Simulation summary

Calculations on TiMoN2 in P63/mmc with PBE+rVV10L yield a calculated band gap of 0.00 eV. With r²SCAN, we obtain for FeCoPdNi in Pmmm, No. 47 (-1.5% uniaxial strain along [010]) a calculated band gap of 0.00 eV. With PBE, we obtain for RuNiAl$_{3}$ in I4mm, No. 107 (-2% biaxial strain in the (110) plane) a calculated band gap of 0.00 eV. Calculations on FeCoSn$_{2}$ in P6/mmm, No. 191 (+3.6% biaxial strain in the (0001) plane, other dimensions held) with PBEsol yield a calculated band gap of 0.00 eV. Calculations on LiAlAs$_{2}$O$_{7}$ in C2, No. 5 with GW (G₀W₀@PBE) yield a calculated band gap of 5.70 eV. With GW (G₀W₀@PBE), we obtain for cubic diamond (C) (-0.5% uniaxial strain along [110]) a calculated band gap of 5.36 eV. Experimentally, unstrained C (diamond, Fd-3m) has a band gap of 5.45 eV (298 K). With GW (G₀W₀@PBE), we obtain for CsPbBrCl$_{2}$ perovskite in P4/mmm, No. 123 (+2.25% uniaxial strain along [001], other dimensions held) a calculated band gap of 2.74 eV. In the lab, unstrained CsPbBrCl2 (alloy, Pnma) shows a band gap of 2.88 eV. With optB88-vdW, we obtain for Sr2ZrTiO6 in I4/m (-1.5% biaxial strain in the (110) plane) a calculated band gap of 2.68 eV.